Simulation summary

Formula & Space group & System & Theory & Remark & Result & measured \\
\hline
chalcopyrite CuAlSe2 & - & - & evGW0@r²SCAN & - & calculated widest gap near the Fermi level 1.855 eV; calculated gap between filled and empty levels 1.855 eV & band gap 2.67 eV (chalcopyrite) \\
Y2ZnGeN4 & Pm & - & B3PW91 & - & calculated widest gap near the Fermi level 2.129 eV; calculated gap between filled and empty levels 2.129 eV & - \\
Ga3SeS2 & - & two-dimensional (2D) nanosheet & HSE12s & - & calculated widest gap near the Fermi level 3.178 eV; calculated gap between filled and empty levels 3.178 eV & - \\
Ba4SbTe2Cl & I4/mmm & Br substituting for Cl, 1 in 5 & HISS & - & calculated widest gap near the Fermi level 1.347 eV; calculated gap between filled and empty levels 1.347 eV & - \\
InGa7P5As3 & Pm & neutral As_P (site 3 of 5), periodic cell with 32 atoms & HSE06 & - & calculated widest gap near the Fermi level 1.788 eV; calculated gap between filled and empty levels 1.788 eV & - \\
MgHgZn2Se4 & I-42m & - & PBEsol & - & calculated widest gap near the Fermi level 0.893 eV; calculated gap between filled and empty levels 0.893 eV & - \\
GaAlSeS & P-3m1 & neutral Ga_Al, periodic cell with 32 atoms & HSE06+D3(BJ) & - & calculated widest gap near the Fermi level 1.951 eV; calculated gap between filled and empty levels 1.951 eV & - \\
Bi2Si3O9 & P6_3/m & - & DD-r²SCANH & - & calculated widest gap near the Fermi level 6.523 eV; calculated gap between filled and empty levels 6.523 eV & - \\
Sr2CaSnTe4 & P2/m & neutral V_Sr (site 2 of 2), periodic cell with 32 atoms & HSE06 & - & calculated widest gap near the Fermi level 2.053 eV; calculated gap between filled and empty levels 0.000 eV & - \\
Ba2WO5 & Pnma & Li_W, sublattice concentration 1/4 & PBEsol & - & calculated widest gap near the Fermi level 2.091 eV; calculated gap between filled and empty levels 0.216 eV & undoped Ba2WO5 (Pnma): band gap 3.9 eV (powder, UV-vis diffuse reflectance) \\
Zr3Ge3N8 & Imm2 & neutral Li_i, periodic cell with 28 atoms & HSE06 & - & calculated widest gap near the Fermi level 1.791 eV; calculated gap between filled and empty levels 0.000 eV & - \\
MgCu2SiSe4 & Pmn21 & Ca substituting for Mg, 1 in 8 & AM05 & - & calculated widest gap near the Fermi level 1.096 eV; calculated gap between filled and empty levels 1.096 eV & - \\
Ga6N3P2As & C222 & Hg_Ga (site 2 of 2), 8.33% Hg doping & HSE06 & doubtful: the cells may be in different spin or electronic states, so their differences needn't come from the stated change & calculated widest gap near the Fermi level 0.430 eV & - \\
Bi2Al4O9 & Pbam & Zn_Bi, sublattice concentration 1/4 & SOGGA & - & calculated widest gap near the Fermi level 3.090 eV; calculated gap between filled and empty levels 0.000 eV & - \\
trigonal silver fulminate (AgNCO) & - & - & PBEsol0 & - & calculated widest gap near the Fermi level 5.018 eV; calculated gap between filled and empty levels 5.018 eV & - \\
SnPt4S10 & C2/m & neutral S vacancy (site 4 of 5), 30-atom cell & r²SCAN+D3(BJ) & - & calculated widest gap near the Fermi level 0.634 eV; calculated gap between filled and empty levels 0.634 eV & - \\